Simulation summary

monoclinic TaNbCN (Cm), [100] axis strained uniaxially by +2.4% | PET-MAD-S 1.6 (machine-learned potential) | volume 11 Å³ per atom
WC-type vanadium mononitride | CHGNet 0.3.0 (machine-learned potential) | volume 9 Å³ per atom [measured: VN (Fm-3m): volume = 8.82 Å³/atom (293 K, diffraction)]